First-principles data

Crystal	Space group	Functional	Remark	Computed band gap [eV]	experiment
(NO<sub>2</sub>)OsF<sub>6</sub>	Cmmm, orthorhombic	hybrid DFT (HSE06)	-	3.60	-
CrUO4	Pbcn	hybrid DFT (HSE06)	-	3.32	-
Ta<sub>2</sub>PdSe<sub>6</sub>	C2/m, monoclinic	r²SCAN+rVV10	-	0.00	band gap 0 eV (a metal, no gap)
C<sub>8</sub>H<sub>11</sub>N<sub>3</sub>O<sub>4</sub>	P2<sub>1</sub>, monoclinic	hybrid DFT (HSE06)	-	3.93	-
perovskite CrPuO<sub>3</sub>	-	hybrid DFT (HSE06)	-	2.60	-
HgGa<sub>2</sub>TeS<sub>3</sub>	P1, triclinic	r²SCAN+rVV10	-	1.59	-
SrVH<sub>2</sub>O	I4/mcm, tetragonal	hybrid DFT (HSE06)	-	2.87	-
CsTlAgCl<sub>3</sub>	P2<sub>1</sub>/m, monoclinic	hybrid DFT (HSE06)	-	4.09	-
V2W4Al3C3	C2/c	DFT (r2SCAN)	-	0.00	-
MoO<sub>2</sub>Br<sub>2</sub>	Cc, monoclinic	GW (G0W0@r²SCAN)	-	2.81	-
BaZnCr2O8	R-3	hybrid DFT (HSE06)	-	4.11	-
Cs3PaCl8	I-42m	hybrid DFT (HSE06)	-	3.13	-
SrBi<sub>4</sub>Fe<sub>4</sub>TiO<sub>15</sub>	Cm, monoclinic	hybrid DFT (HSE06)	-	3.54	-
K<sub>2</sub>LiRhH<sub>6</sub>	P-3m1, trigonal	DFT (r2SCAN)	-	3.49	-
Li<sub>3</sub>Mn<sub>2</sub>ScSe<sub>6</sub>	C2/m, monoclinic	hybrid DFT (HSE06)	-	0.00	-
C<sub>4</sub>H<sub>4</sub>N<sub>2</sub>O<sub>2</sub>	Pbca, orthorhombic	hybrid DFT (HSE06)	-	6.25	-
Ca2Ni5Cu5	Pmmm	DFT (r2SCAN)	-	0.00	-
C<sub>15</sub>H<sub>12</sub>S<sub>8</sub>	P2<sub>1</sub>/c, monoclinic	hybrid DFT (HSE06)	-	2.55	-
P2H	C2/m	hybrid DFT (HSE06)	-	2.33	-
CsEu<sub>2</sub>Cl<sub>6</sub>	P-31m, trigonal	r²SCAN+rVV10	-	0.00	-
VBr<sub>3</sub>	P-1, triclinic	hybrid DFT (HSE06)	-	2.26	-
AlBiO$_8$P$_2$	No. 12	hybrid DFT (HSE06)	-	5.17	-
CaBi<sub>4</sub>Cu<sub>3</sub>O<sub>12</sub>	Im-3, cubic	r²SCAN+U	-	0.00	-
ordered RbI<sub>0.2</sub>Br<sub>0.8</sub>	Immm, orthorhombic	hybrid DFT (HSE06)	-	5.01	-
Rb<sub>3</sub>Tb<sub>2</sub>TmTe<sub>6</sub>	C2/m, monoclinic	hybrid DFT (HSE06)	4f levels left out	1.95	-
Cr<sub>4</sub>Ru	I4/m, tetragonal	DFT (r2SCAN)	-	0.00	-
V<sub>12</sub>AuGe<sub>3</sub>	Pmmm, orthorhombic	DFT (r2SCAN)	-	0.00	-
K<sub>3</sub>ReCl<sub>7</sub>	Cm, monoclinic	hybrid DFT (HSE06)	-	3.12	-
Fe<sub>2</sub>Ni<sub>3</sub>Rh<sub>4</sub>	C2/m, monoclinic	hybrid DFT (HSE06)	-	0.00	-
TlYBr<sub>4</sub>	C2/m, monoclinic	hybrid DFT (HSE06)	-	3.55	-
Nb<sub>2</sub>Ni<sub>2</sub>Rh	P4/mbm, tetragonal	DFT (r2SCAN)	-	0.00	-
Sm<sub>3</sub>TbO<sub>6</sub>	R-3, rhombohedral	hybrid DFT (HSE06)	4f levels left out	5.43	-